DFT results

formula & space group & case & theory & average volume per atom [A^3/atom] & lab value \\
\hline
TiNbV4 & F-43m & - & r2SCAN+SOC & 14.9 & - \\
trigonal Mg$_6$Au$_2$Pd & P$\bar{3}$m1 & - & r2SCAN+SOC & 18.1 & - \\
tetragonal ZrS & P4/nmm & - & r2SCAN & 18.0 & volume = 19.88 Å³/atom (diffraction) \\
stannite Cu$_2$HgSiTe$_4$ & I$\bar{4}$2m & - & LDA & 27.0 & - \\
Fe3Al2Pb & P-3m1 & - & PBEsol & 13.0 & - \\
monoclinic Ba$_3$Sr$_2$CaF$_6$ & C2/m & - & r2SCAN & 27.7 & - \\
Li3Ag2HgAt6 & P31m & - & N12 & 39.2 & - \\
hexagonal WReS$_4$ & P$\bar{6}$m2 & - & HSE06+D3(BJ) & 16.6 & - \\
tetragonal Al$_4$N$_2$PAs & I$\bar{4}$2m & - & HSE06 & 15.2 & - \\
Li6SbAs & P-3m1 & 2 + 2 superlattice & PET-OMAD-S (machine-learned potential) & 17.5 & - \\
Cd4Cu & I4/mmm & - & PET-OMat-S (machine-learned potential) & 20.0 & - \\
Ga4N2PAs & R3m & - & r2SCAN & 16.2 & - \\
orthorhombic In$_3$Ga$_2$AlAs$_6$ & Pmm2 & - & PBEsol & 25.3 & - \\
hexagonal ZrRuZn & P$\bar{6}$2m & - & PET-OMat-S (machine-learned potential) & 16.9 & - \\
rhombohedral TaNS & R$\bar{3}$m & - & r2SCAN+D3(BJ) & 15.4 & - \\
cubic NiAu$_3$Al$_8$ & Pm$\bar{3}$m & - & r2SCAN+rVV10 & 17.2 & - \\
monoclinic K$_3$Bi$_3$Te$_2$SSe$_3$ & Cm & - & r2SCAN+rVV10 & 31.5 & - \\
tetragonal Hf$_3$SnO$_8$ & I$\bar{4}$2m & - & PBEsol & 11.1 & - \\
SnGe4 & R3m & at 3 GPa & PBEsol & 24.0 & - \\
hexagonal HfNbCSb & P6$_3$mc & - & PBEsol & 16.2 & - \\
tetragonal PdAuAgSn & I$\bar{4}$m2 & - & HSE06 & 17.8 & - \\
C49 HfSi$_2$ & - & - & r2SCAN & 16.2 & volume = 16.23 Å³/atom (diffraction) \\
tetragonal KAg$_2$PS$_4$ & I$\bar{4}$2m & - & optPBE-vdW & 23.3 & volume = 22.56 Å³/atom (diffraction) \\
tetragonal PtS & P4$_2$/mmc & +1% uniaxial strain parallel to [100] & PET-OMat-S (machine-learned potential) & 19.1 & unstrained PtS (P42/mmc): volume = 18.36 Å³/atom (diffraction) \\